[r2SCAN meta-GGA] GaMgTm (P-62m): volume per atom = 21.6 Å^3/atom; vs experiment: volume = 21.75 Å³/atom (diffraction)